{"compound": "TiO2", "space_group": "P-3m1", "experiment": "TiO2 (P42/mnm): formation enthalpy = -943.9 kJ/mol (298 K, CODATA review of thermochemical data)", "method": "PBE", "ΔHf [eV atom⁻¹]": -2.90}
{"compound": "Sn5Sb2Te8", "space_group": "R-3m, No. 166", "method": "r2SCAN+rVV10", "ΔHf [eV atom⁻¹]": -0.23}
{"compound": "TiSi2-type titanium digermanide", "method": "r2SCAN", "ΔHf [eV atom⁻¹]": -0.39}
{"compound": "TiSI", "space_group": "Pmmn", "method": "r2SCAN+rVV10", "ΔHf [eV atom⁻¹]": -1.33}
{"compound": "TaTe2Cl6", "space_group": "C2/m, No. 12", "method": "r2SCAN+rVV10", "ΔHf [eV atom⁻¹]": -1.21}
{"compound": "NiPt3O6", "space_group": "Cmmm, No. 65", "method": "r2SCAN", "ΔHf [eV atom⁻¹]": -0.73}
{"compound": "germanium(IV) sulfide", "space_group": "I-42d, No. 122", "experiment": "GeS2 (P21/c): formation enthalpy = -125 kJ/mol, or -0.431 eV per atom (at 298 K, by fluorine bomb calorimetry)", "method": "r2SCAN", "ΔHf [eV atom⁻¹]": -0.40}
{"compound": "ordered MgSe0.5S0.5", "space_group": "I-42d, No. 122", "method": "PBE", "ΔHf [eV atom⁻¹]": -1.34}
{"compound": "ZrNbCo2H6", "space_group": "Amm2, No. 38", "method": "r2SCAN", "ΔHf [eV atom⁻¹]": -0.28}
{"compound": "LaYBeO4", "space_group": "P2_1/c, No. 14", "method": "r2SCAN", "ΔHf [eV atom⁻¹]": -3.52}
{"compound": "NaPtAs", "space_group": "Pnma, No. 62", "method": "r2SCAN", "ΔHf [eV atom⁻¹]": -0.54}
{"compound": "MgZn2Se3", "space_group": "I-4m2, No. 119", "method": "r2SCAN", "ΔHf [eV atom⁻¹]": -1.04}
{"compound": "LiNi3O4", "space_group": "C2/m, No. 12", "method": "r2SCAN+U", "ΔHf [eV atom⁻¹]": -1.37}
{"compound": "LiAlSiO4", "space_group": "Pna2_1, No. 33", "experiment": "LiAlSiO4 (β-eucryptite): formation enthalpy = -2115 kJ/mol, or -3.1318 eV/atom (298 K)", "method": "r2SCAN", "ΔHf [eV atom⁻¹]": -2.99}
{"compound": "RbLiO", "space_group": "Pnma, No. 62", "method": "PBE", "ΔHf [eV atom⁻¹]": -1.37}
{"compound": "B32O27S14", "space_group": "P1, No. 1", "method": "r2SCAN+rVV10", "ΔHf [eV atom⁻¹]": -1.72}
{"compound": "Tl3Fe3O3(BO3)2", "space_group": "P321, No. 150", "method": "r2SCAN", "ΔHf [eV atom⁻¹]": -1.64}
{"compound": "KTi4C2O3", "space_group": "P6_3/mmc, No. 194", "method": "r2SCAN", "ΔHf [eV atom⁻¹]": -2.04}
{"compound": "gadolinium oxide fluoride", "space_group": "R-3m, No. 166", "experiment": "formation enthalpy = -1201 kJ/mol (powder, 298 K, oxide melt drop solution calorimetry)", "method": "HSE06", "ΔHf [eV atom⁻¹]": -3.94}
{"compound": "CrSbSe", "space_group": "P2_13, No. 198", "method": "PBE", "ΔHf [eV atom⁻¹]": -0.20}
{"compound": "MnPt3Sb8", "space_group": "R-3, No. 148", "method": "r2SCAN", "ΔHf [eV atom⁻¹]": -0.41}
{"compound": "diantimony trioxide", "space_group": "F-43m, No. 216", "experiment": "Sb4O6 (senarmontite, cubic, Fd-3m): formation enthalpy = -336.8 kcal/mol", "method": "PBE", "ΔHf [eV atom⁻¹]": -0.92}
{"compound": "Li2Au4S3", "space_group": "I-42m, No. 121", "method": "r2SCAN", "ΔHf [eV atom⁻¹]": -0.58}
{"compound": "PdPtI4", "space_group": "C2/c, No. 15", "method": "HSE06+D3", "ΔHf [eV atom⁻¹]": -0.24}